Calculated properties

compound & symmetry & theory & mean atomic volume [Å³/atom] & measured \\
\hline
tetragonal Pd$_{2}$AuZn & P4/mmm & r²SCAN & 15.1 & - \\
orthorhombic BaHgS$_{2}$ & Pmc2$_{1}$ & r2SCAN+rVV10 & 28.2 & volume 27.86 Å³/atom (296 K, diffraction) \\